Simulation summary

PBE run on MnP2GeS6, nanosheet, at the lattice parameters of MnP2GeSe6 finished: electron affinity = 4.64 eV
PBE run on MgCu3O4 (Cm) finished: cell volume per atom = 11.8 Å³/atom
HSE06@PBE run on clinopyroxene magnesium metagermanate, under uniaxial strain of +2.4% in the [001] direction finished: calculated direct band gap = 4.553 eV [measured: unstrained MgGeO3 (Pbca): optical gap = 5.68 eV (polycrystal, 295 K, diffuse reflectance)]
PBEsol run on yttrium nickel borocarbide (I4/mmm), under uniaxial strain of -3% in the [001] direction finished: average DOS within approximately ±0.2 eV of the Fermi level = 0.405 states/eV per atom, elastic strain energy = 5.259 meV/atom
PBEsol run on ordered Cd0.2Mg0.8O (I-4m2), (001) plane strained biaxially by -0.8% finished: unit-cell parameter a = 3.272 Å, c = 23.66 Å, crystallographic density D_x = 3.797 g/cm3, average nearest-neighbor distance ⟨d_NN⟩ = 1.998 Å, minimum first-shell coordination distance d_min of Cd = 2.186 Å, first-shell Cd bond distance (max.) = 2.186 Å
PET-MAD-S 1.6+D3(BJ) (machine-learned potential) run on ordered Mg0.4Zn0.6S (R3m) finished: cell volume per atom = 20.5 Å³/atom
r2SCAN run on In2AlN2As (Pm), +0.8% biaxial strain in the (010) plane finished: calculated energy band gap = 0.00 eV
PBE run on Na2TiO3 (C2/c), under uniaxial strain of +1% in the [001] direction (remark: doubtful) finished: conduction-band effective mass = 2.77 mₑ
rev-vdW-DF2 run on Cr2OSI2 (Pmm2), under 3 GPa finished: highest spin moment of any atom = 2.933 μB
PBE run on Sc2AlN3 (C2/m), C2/m order with 39% unlike pairs (remark: doubtful: it includes the strain energy of another functional's geometry) finished: total energy minus that of the C2/m configuration in which 44% of pairs are unlike = 2.020 meV/atom
PBEsol run on gadolinium nickel borocarbide (I4/mmm) finished: cell volume per atom = 10.7 Å³/atom
r2SCANh run on ScAuSTe (Pmm2) finished: calculated direct band gap = 0.756 eV
PBE run on LaCoIn3Ga (Cmcm) finished: formation energy per atom = -0.30 eV per atom
PET-OMat-S (machine-learned potential) run on FeNi3S8 (R-3) finished: bulk modulus B = 110 GPa
PBE0@PBE run on BiAsSeTe2, nanosheet finished: calculated direct band gap = 1.903 eV
LDA run on NbMoB4 (Pmmm) finished: formation energy per atom = -0.55 eV per atom